DFT results

According to r2SCAN meta-GGA, Rh4Sb3As (Pm) has an average volume per atom of 17.9 Å³ per atom.

At the r2SCAN meta-GGA level, GaAg3Y2 (Pmm2) shows an average volume per atom of 21.5 Å³ per atom.

As measured, LiGaSe2 (Pna21) has a volume of 22.98 Å³/atom (diffraction). At the r2SCAN meta-GGA level, LiGaSe2 (Pna21) shows an average volume per atom of 23.4 Å³ per atom.

According to r2SCAN meta-GGA, Remeika phase Sn13Co4Tb3 has an average volume per atom of 21.4 Å³ per atom.

At the r2SCAN meta-GGA level, CuCo3La6 (P21/m) shows an average volume per atom of 27.2 Å³ per atom.

At the r2SCAN meta-GGA level, Fe4ZrB4 (P42/nmc) shows an average volume per atom of 9.3 Å³ per atom.

According to r2SCAN meta-GGA, Ti2IrZn (Cmcm) has an average volume per atom of 14.9 Å³ per atom.

According to r2SCAN meta-GGA, Rb3NdB2O6 (P-3m1) has an average volume per atom of 16.9 Å³ per atom.